First-principles data

## hexagonal hafnium gallium nitride (Hf₂GaN) (space group P6₃/mmc), (101̄0) surface plane, 11.0 Å thick film
rev-vdW-DF2 results
work function Φ: 4.0 eV

## baddeleyite-type titanium(IV) oxide, Mg substitutional on Ti, substitution level 1/8
r2SCAN+D3(BJ) results
energy of substitution: 6.4 eV

## tetragonal Cs₅HBr₄ (space group I4/mmm)
PET-OMat-S (machine-learned potential) results
enthalpy of formation: -1.6 eV atom⁻¹

## rhodium antimonide (RhSb), (001) surface slab, thickness of about 10 Å, with substitution of the outermost Sb by Ge
GGA-PBEsol results
average nearest-neighbor distance ⟨d_NN⟩: 2.535 angstrom
height difference Δz between the highest and lowest atoms: 7.319 angstrom
nearest-neighbor distance between a substituted site and the rest of the film: 2.429 angstrom

## CsZnAs (space group P-6m2)
GGA-PBEsol results
hole effective mass (harmonic mean over directions): 0.155 m₀
isotropic shear modulus μ (Hill approximation): 21.67 GPa
Young's modulus (Voigt–Reuss–Hill average): 53.40 GPa
elastic stiffness constant C11: 86.29 GPa
elastic stiffness constant C12: 27.63 GPa

## YWN3 (space group C2/m), (010) surface, 3.6 Å film
HSE12s results
ionization potential (IP): 5.8 eV

## Ta2WMoSe8 (space group P1), neutral Ta vacancy (site 1 of 2), 24-atom cell, from the pure elements
MACE-MPA-0 (machine-learned potential) results
remark: doubtful: it includes the strain energy of another functional's geometry
formation energy E_f: 4.0 eV

## tetragonal CuSbAs₂ (space group I4̄2d), Ge substitutional on Sb, substitution level 1/8
GGA-PBEsol results
electronic density of states near the Fermi level (within about 0.4 eV): 0.213 states/eV per atom

## hexagonal V₄AuSiC₂ (space group P6̄m2), neutral antisite vanadium on the Au sublattice, 32-atom cell, chemical potentials of the pure elements
MACE-MPA-0 (machine-learned potential) results
formation energy E_f: 0.2 eV

## La2Lu2Co2Sn5 (space group Cm)
SCAN+rVV10 results
electronic density of states near the Fermi level (within about 0.4 eV): 0.623 states/eV per atom

## tetragonal strontium lead sulfide (Sr₄PbS₅) (space group I4/mmm)
r2SCAN+rVV10 results
enthalpy of formation: -2.2 eV atom⁻¹

## tetragonal V-Cr compound V₂Cr₃ (space group I4/mmm), neutral antisite vanadium on the Cr sublattice (14-fold site), supercell size: 25 atoms
r²SCAN results
mean radial shift ⟨Δr⟩ of the defect's first neighbours (negative if inward): 0.011 angstrom
maximum host-atom displacement: 0.021 angstrom

## wurtzite-derived Zn₂PN₃, Hg substitutional on Zn, 6.25% Hg doping
GGA-PBEsol results
remark: doubtful: the cell isn't fully relaxed
calculated maximum bandgap in the neighbourhood of the Fermi energy: 2.288 eV
calculated energy gap between occupied and unoccupied states: 2.288 eV
expt.: undoped Zn2PN3 (Cmc21): band gap = 3.8 eV (powder, 295 K, diffuse reflectance)

## rhombohedral KBi₂SbO₆ (space group R3), neutral K vacancy, 40-atom cell, chemical potentials of the pure elements
OFR2 results
remark: doubtful: it includes the strain energy of another functional's geometry
formation energy E_f: 3.5 eV

## NbW3Se4Te4 (space group P3m1), neutral Te vacancy (site 3 of 4), 36-atom cell
HSE results
electronic density of states near the Fermi level (within about 0.4 eV): 0.126 states/eV per atom

## Ni3AgCu4 (space group Pmm2)
GGA-PBEsol results
cell volume per atom: 12 Å^3/atom

## Sr-Ag-In compound SrAg₂In₅, (010) surface slab, around 12 Å in thickness, indices relative to the ordered structure's axes
GGA-PBEsol results
a: 4.410 angstrom
lattice constant b: 10.90 angstrom
average nearest-neighbor distance ⟨d_NN⟩: 2.868 angstrom
height difference Δz between the highest and lowest atoms: 11.36 angstrom

## MgCd2ZnSe4 (space group Pm), neutral Zn vacancy, 32-atom cell, from the pure elements
HSE results
remark: doubtful: it includes the strain energy of another functional's geometry
formation energy E_f: 4.8 eV

## orthorhombic V-Rh compound VRh (space group Cmmm), (100) surface plane, 17.3 Å thick film
GGA-PBEsol results
electronic density of states near the Fermi level (within about 0.2 eV): 1.148 states/eV per atom

## AgNCO (space group R-3)
RS-DDH results
calculated maximum bandgap in the neighbourhood of the Fermi energy: 5.415 eV
calculated energy gap between occupied and unoccupied states: 5.415 eV

## CuCNS (space group P63mc), Ti substituting for Cu, 1 in 8
HSE results
remark: doubtful: it includes the strain energy of another functional's geometry
energy of substitution: 0.5 eV

## AcScTeO6 (space group P312), neutral Li interstitial, 27-atom cell, from the pure elements
DFT-LDA results
remark: doubtful: it includes the strain energy of another functional's geometry
formation energy E_f: -1.3 eV

## orthorhombic Ru-Co-Al compound RuCo₅Al₆ (space group Cmmm), Ni substitutional on Co (site 3 of 3), 20% Ni doping
r²SCAN results
a: 4.024 angstrom
lattice constant b: 12.08 angstrom
c-axis lattice parameter: 5.774 angstrom
average nearest-neighbor distance at the 14-coordinate dopant site: 2.647 angstrom
change in average atomic volume: 0.528 %

## triclinic In₂AlGa₃As₄Sb₂ (space group P1)
HSE results
electron band mass: 0.05 m₀